DFT (LDA) gives InGaSe2 in I4/mcm (+2.4% uniaxial strain along [100]) a cell volume per atom of 23.8 Å^3/atom.
DFT-PBE predicts that lead(II) zirconate (PbZrO$_3$) in No. 38 (+3.38% [001]/[010] shear strain) has a computed electronic band gap of 2.58 eV.
vdW-DF-cx gives ordered Cs$_{0.5}$Rb$_{0.5}$Cl in No. 164 ((0001) plane strained biaxially by +2%) a computed electronic band gap of 5.09 eV.
DFT (LDA) predicts that Nb$_2$RuC in No. 194 has a mean density of states in a window of roughly ±0.2 eV centred on E$_F$ of 0.645 states/eV per atom.
vdW-DF-C09 predicts that a sheet of SrSbSe2F has an E$_{vac}$ − E$_{CBM}$ of 4.93 eV.
DFT-PBEsol gives half-Heusler LuAuSn (3 GPa) a min. optical phonon freq. at Γ (imag. as negative) of 145.2 1/cm.
DFT (r2SCAN) gives a sheet of In6Se5S (+2% uniaxial strain along a shortest lattice vector, other dimensions held) an electron band mass of 0.20 mₑ.
DFT-PBE gives Sr$_3$Ti$_2$SnO$_9$ in No. 123 (+2.4% uniaxial strain parallel to [100]) (remark: doubtful) an orientationally averaged effective hole mass (harmonic average) of 1.211 mₑ.
Experiment gives unstrained SiO2 (P3121) a volume of 12.58 Å³/atom (diffraction). DFT-PBE predicts that SiO2 in P6322 (-1.5% biaxial strain in the (11-20) plane) (remark: doubtful: the cell may not be fully relaxed) has a cell volume per atom of 15.8 Å^3/atom.
As measured, unstrained TiO2 (P42/mnm) has a volume of 10.41 Å³/atom (diffraction). DFT-PBEsol predicts that rutile (titanium(IV) oxide) (+3% uniaxial strain parallel to [001]) has a cell volume per atom of 10.4 Å^3/atom.
In the lab, ZrTe2 (P-3m1) shows a formation enthalpy of -1.016 eV/atom (powder, 298.15 K, fluorine combustion calorimetry). DFT (LDA) gives CdI2-type zirconium(IV) telluride a formation energy from the elements of -0.91 eV atom⁻¹.
DFT (r2SCAN) predicts that RhNiCuAl$_3$ in No. 38 has a mean density of states in a window of roughly ±0.2 eV centred on E$_F$ of 0.316 states/eV per atom.